Simulation summary

Crystal; Symmetry; Method; Remark; Result; expt.
NbV2; Fd-3m; GGA-PBE; -; energy of formation -0.04 eV per atom; -
MgTiNi2Sb2; R3m; GGA-PBE; -; calculated least direct gap 0.71 eV; MgTiNi2Sb2 (alloy, F-43m): band gap 0.22 eV (thermal activation of electrical conductivity)
K2NbVF6; Fm-3m; GGA-PBE; -; "density 3.55 g/cm³; energy above competing phases 301 meV/atom; cohesive energy 4.54 eV/atom"; -
RhPd2Pt6; Immm; GGA-PBE; -; "density 17.85 g/cm³; cohesive energy 5.16 eV/atom; states at Fermi level 2.31 per eV per atom"; -
BaFeCu5Sb2; P4/mmm; r2SCAN+rVV10; -; "density 7.28 g/cm³; energy above competing phases 108 meV/atom; cohesive energy 3.91 eV/atom; states at Fermi level 0.23 per eV per atom"; -
Ca4HfN4; P-1; GGA-PBE; -; energy of formation -1.14 eV per atom; -
CuNbS2; P-3m1; r²SCAN; -; volume 16.9 Å³ per atom; -
AgBS2; I-42d; HSEsol; -; volume 15.7 Å³ per atom; -
Na3POS3; Cmc21; HSE; -; calculated least direct gap 4.08 eV; -
K8I7; Fm-3m; r2SCAN+rVV10; -; largest atomic moment 0.02 μB; -
ordered Mg0.5Cd0.5S; Cmmm; r2SCAN+rVV10; -; volume 24.7 Å³ per atom; -
TiVF6; P4/mcc; r2SCAN+rVV10; the magnetic order is undecided; "largest atomic moment 1.78 μB; magnetisation 0.31 T; size of the spin polarisation at Fermi level 100 %; lead of parallel spins over the best other order 3 meV per magnetic atom"; -